Calculated properties

trigonal Br₂I₄Pb₂Sn [No. 156], neutral Pb vacancy (V(Pb)) (next to 3 Br and 3 I), 36-atom simulation cell; HSEsol; theoretical widest gap near the Fermi level 2.410 eV; theoretical gap between filled and empty levels 0.000 eV; net spin moment of the cell 1.984 μB; largest spin moment on one atom 0.217 μB
hexagonal AlGaIn₂O₆ [No. 187], neutral Al-on-In antisite defect (Al(In)), 30-atom simulation cell; GGA-PBEsol; theoretical widest gap near the Fermi level 1.748 eV; theoretical gap between filled and empty levels 1.748 eV
YAl4N5 [C2/m], Cd substituting for Al (6-fold site), 1 in 24; GGA-PBEsol; theoretical widest gap near the Fermi level 1.827 eV; theoretical gap between filled and empty levels 0.000 eV
triclinic Al₃As₄In₅P₄ [No. 1], Sn at the In position (Sn(In)) (site 2 of 5), 1-in-10 replacement; GGA-PBE; theoretical widest gap near the Fermi level 0.591 eV; theoretical gap between filled and empty levels 0.000 eV
rhombohedral AlInS₃ [No. 148]; HSE06@PBE; theoretical widest gap near the Fermi level 2.208 eV; theoretical gap between filled and empty levels 2.208 eV
trigonal Cd₃S₅SeZn₃ [No. 156], Bi at the S position (Bi(S)) (site 3 of 5), 1-in-15 replacement; MS2 (remark: doubtful: the moment doesn't fit the electron count, so bands are partly filled on this k-mesh); theoretical widest gap near the Fermi level 0.399 eV; theoretical gap between filled and empty levels 0.000 eV
rhombohedral Ba₃Si₈Sr [No. 155]; MS2; theoretical widest gap near the Fermi level 0.245 eV; theoretical gap between filled and empty levels 0.245 eV
orthorhombic HfO₈Zr₃ [No. 38], neutral Zr vacancy (V(Zr)) (site 2 of 2), 24-atom simulation cell; PBE0@PBE; theoretical widest gap near the Fermi level 3.298 eV; theoretical gap between filled and empty levels 2.207 eV; net spin moment of the cell 4 μB; largest spin moment on one atom 0.416 μB
orthorhombic lithium chloride [No. 71], S at the Cl position (S(Cl)), +1.5% (110) epitaxial strain, dopant fraction 1/27; PBEsol+D3(BJ); theoretical widest gap near the Fermi level 4.928 eV; theoretical gap between filled and empty levels 0.291 eV [observed: undoped LiCl (Fm-3m): band gap = 9.4 eV]
Zr3GeO8 [I-42m]; HSE06; theoretical widest gap near the Fermi level 5.740 eV; theoretical gap between filled and empty levels 5.740 eV
Ge2Si5 [Cm], As substituting for Ge (site 3 of 4), 25% As; r²SCAN+rVV10; theoretical widest gap near the Fermi level 0.415 eV; theoretical gap between filled and empty levels 0.000 eV
monoclinic AlIn₃N₄ [No. 6], neutral Ar interstitial defect (Arᵢ), 32-atom simulation cell; WC; theoretical widest gap near the Fermi level 0.234 eV; theoretical gap between filled and empty levels 0.234 eV